Computed values

* Ba4Zr3SnO12 (P4/mmm, tetragonal), ε_biax = +1% in the (001) plane: PBE0@PBE computed bandgap 5.13 eV
* Na4TiP2O9 (Cmme), +2.25% shear strain between [010] and [100]: PBEsol mean distance to the closest neighbouring atom 1.773 angstrom, shortest center-to-vertex distance in the P coordination polyhedron 1.524 angstrom, largest P–ligand distance in the first coordination shell 1.579 angstrom
* Au2S (Pn-3m, cubic), 1.5 GPa: SevenNet-0+D3(BJ) (machine-learned potential) volume 23.8 A^3/atom [measured: Au2S (Pn-3m) at ambient pressure: volume = 21.09 Å³/atom (diffraction)]
* Be3ZnO3Se (Pm, monoclinic), -0.75% uniaxial deformation along [100]: PBEsol strain energy per atom 0.303 meV atom⁻¹, σ (uniaxial, tension positive) -1.087 GPa
* B1 LiCl, ε_biax = -1% in the (001) plane: r2SCAN+D3(BJ) (remark: doubtful) lowest zone-centre optic mode frequency (negative when imaginary) 248.4 cm⁻¹
* WVO4 (I-4m2, tetragonal), I-4m2 starting geometry: PBE magnetic moment 0.43 μ_B/atom
* Ba3HfTi2O9 (Cmm2): r2SCAN formation energy -3.49 eV atom⁻¹
* gamma-InSe: SevenNet-l3i5+D3(BJ) (machine-learned potential) volume 29.8 A^3/atom